Task: estimate the PBE0@PBE result for chalcopyrite CdSiAs2.
Answer: computed width of the largest electronic gap close to EF 1.896 eV and computed E_LUMO − E_HOMO 1.896 eV
When CdSiAs2 (I-42d) is measured, the band gap is 1.55 eV.